Calculated properties

[LDA] orthorhombic MnCo₂B₄ (Immm), spins 90° spiral: largest spin moment on one atom = 1.246 μB, energy relative to the parallel start = 5.580 meV per Mn atom
[HSE06] GdVO4 (I41/amd): largest spin moment on one atom = 6.843 μB
[HSE06] monoclinic Sr₂MnWO₆ (P2₁/c) (remark: not the ground state): largest spin moment on one atom = 4.403 μB; vs lab value: ordered moment = 4.54 μB (for Mn, 2.4 K, neutron powder diffraction)
[LDA] trigonal RuAgF₆ (P3̄1c), at 5 GPa: largest spin moment on one atom = 1.846 μB
[HSEsol] alpha-TeVO4 (P21/c), +0.5% biaxial strain in the (100) plane: largest spin moment on one atom = 1.026 μB
[LC-ωPBE] trigonal Ba₃Fe₃Si₂TaO₁₄ (P321), spins parallel: largest spin moment on one atom = 4.165 μB
[mTASK] tetragonal ScVNO (P4/mmm): largest spin moment on one atom = 2.570 μB
[PBEsol+SOC] alpha-oxygen (O), at 4.5 GPa: largest spin moment on one atom = 0.807 μB, largest orbital moment on one atom, in size = 0.001 μB